Simulation summary

Compound, Symmetry, Case, Method, Remark, Result, experiment
NbVF6, R-3, -, r²SCAN+rVV10, -, ρ 4.02 g/cm³; formation energy ΔEcp relative to the most competing phases 14 meV per atom; atomisation energy per atom 5.31 eV per atom, -
Ba3In2O5F2(001) surface, "I4/mmm, No. 139", -, r²SCAN, -, ionization energy 3.46 eV, -
Ca3Ni7B2, "R-3m, No. 166", -, r²SCAN, -, compression modulus 114 GPa, -
BiMgVO5, "P21/c, No. 14", -, r²SCAN+U, -, ρ 5.43 g/cm³; formation energy ΔEcp relative to the most competing phases -19 meV per atom, "density 5.455 g/cm³ (powder, calculated from X-ray cell, X-ray diffraction)"
ZnGaAlO4, "Imma, No. 74", -, r²SCAN+rVV10, -, calculated band gap 3.93 eV, -
Mn5W(PO4)6, "P1, No. 1", -, r²SCAN+U, -, average volume per atom 12.7 Å³ per atom, -
h-yttrium indate, -, -, HSE, -, calculated band gap 3.60 eV, "band gap 3.8 eV (powder, diffuse reflectance edge)"
orthorhombic CaVO3, Pnma, -, r²SCAN, not an altermagnet, degree of spin polarisation of a current flowing in the best direction 0.00 %; maximum altermagnetic splitting ΔE_max 0.00 eV; average altermagnetic spin splitting 0.000 eV, -
scheelite-type rubidium metaperiodate, -, -, HSE, -, calculated band gap 4.57 eV, -
Mn12Ge5, "R32, No. 155", -, r²SCAN+DMFT at 600 K with a fixed double counting, -, "spectral weight on magnetic ions normalised to the total at the poorer edge of the DMFT energy gap, assigned 0 if there is no gap or a broad band sets it 0.00 %; site-averaged persistent magnetic moment μ_Mn in DMFT 2.97 μ_B", -
CrTiO4, "P21/c, No. 14", start: HSE06, spin-polarised G₀W₀@HSE06, -, onset of empty d states above EC in HSE06-based G0W0 0.00 eV, -
SiTeS, "C2/m, No. 12", -, r²SCAN+rVV10, -, magnetic moment per atom 0.00 μB per atom, -
ordered AgAlTe1.5S0.5, "C2, No. 5", -, "a learned potential, quasi-harmonic to first order, on a structure that the potential relaxed and DFT didn't", -, "αL (directional avg., 300 K, ML potential) 6.5 ppm/K; mean αL (ML potential, 300–1000 K) 7.1 ppm/K; Grüneisen parameter γ at 300 K (MLIP) 0.74; αV KT (300 K, ML potential) 1.04 MPa/K", -
NaGdCu2F8, I422, -, r²SCAN+U, -, shear modulus 32 GPa; E 84 GPa, -
CaSbS2I, "C2/m, No. 12", -, r²SCAN+rVV10, -, ρ 4.14 g/cm³; formation energy ΔEcp relative to the most competing phases 25 meV per atom; atomisation energy per atom 3.72 eV per atom, -
SrCuF4, "I4/mcm, No. 140", -, HSE, -, calculated direct band gap 5.63 eV, -
antiperovskite Co3ZnC, -, -, r²SCAN, -, ρ 8.19 g/cm³; formation energy ΔEcp relative to the most competing phases 131 meV per atom; atomisation energy per atom 4.55 eV per atom; DOS(EF) 0.57 per eV per atom, -
Ti6PtIn, Pm-3, (211) surface, r²SCAN, -, surface energy per unit area 1.94 J m⁻², -
Rb3TaTe3Se, R3m, -, HSE06 with spin-orbit coupling, -, calculated band gap 2.02 eV, -
ScCu4Hg, "F-43m, No. 216", -, r²SCAN, -, magnetic moment per atom 0.00 μB per atom, -
half-Heusler LiInSn(110) surface, "F-43m, No. 216", -, r²SCAN, -, surface energy per unit area 0.57 J m⁻², -
angelellite (Fe4O3(AsO4)2), P-1, -, r²SCANh, -, calculated band gap 2.81 eV, -
Ba2Sb2O7, Imma, (121) surface, r²SCAN+rVV10, may be polar, surface energy per unit area 1.43 J m⁻², -
Cs2KSbF6, "Fm-3m, No. 225", -, diffusion Monte Carlo on cohesion (with LDA's fixed nodes), -, cohesive energy E_coh from diffusion quantum Monte Carlo 3.79 eV per atom, -